DFT results

| compound | space group | case | theory | EA [eV] | observed |
|---|---|---|---|---|---|
| (1 1 0) monoclinic Pb5SnS6 surface | P2/m | 3.6 Å thick film | DFT-PBEsol | 3.72 | - |
| (10-10) trigonal CsVMo2O8 surface | P-3m1 | 9.8 Å thick film | DFT-r2SCAN | 3.77 | - |
| Li2InSbSe4 | I-4m2 | (100) surface, 8.4 Å film | DFT-r2SCAN | 4.56 | - |
| BiSb3Te6 | Pm | sheet, 1 layer | DFT (LDA) | 4.52 | - |
| silicon(IV) oxide (SiO2) | - | (10-11)-oriented film, thickness of about 14 Å, with substitution of the outermost O by S | WC | 5.03 | - |
| hexagonal molybdenum(IV) telluride (MoTe2) | P-6m2 | 2D form, 2 monolayers | EV93 | 3.36 | MoTe2 (P63/mmc): electron affinity 4.14 eV (film, 5.6 nm, UPS valence edge combined with the Tauc gap) |
| (11-20) trigonal Sr2Ag2PBi surface | P3m1 | 4.6 Å thick film | N12 | 2.25 | - |
| (1 1 0) orthorhombic Ba2PN3 surface | Cmcm | 16.4 Å thick film | SCAN | 1.33 | - |
| NaBeP | P-6m2 | (11-20) surface, 9.1 Å film | DFT (LDA) | 3.56 | - |
| (0001) trigonal Na3InCl6 surface | - | 18.5 Å thick film | DFT-HSE06 | 4.05 | - |
| tetragonal dilithium oxide (Li2O) | P42/mnm | (0 0 1) surface plane, 18.4 Å thick film | HISS | 1.22 | - |
| MgCd2SSe2 | P3m1 | (11-20) surface, 7.8 Å film | HISS+SOC | 3.78 | - |
| thorium nitride iodide (ThNI) | - | Br_I defect in a sheet, 12.5% Br-doped | PBEsol+D3(BJ)+SOC | 3.26 | - |
| Ba4PbAt4 | - | (001)-oriented film, ≈11-Å-thick layer with the outermost At substituted by I, indices in the ordered crystal's lattice basis | DFT-PBEsol | 2.83 | - |
| rhombohedral TeSe2 | R-3m | 2D form, 1L nanosheet | DFT (LDA) | 5.24 | - |
| Cs2SrZn2Se4 | C2/m | (010) surface, 8.5 Å film | DFT-r2SCAN | 2.28 | - |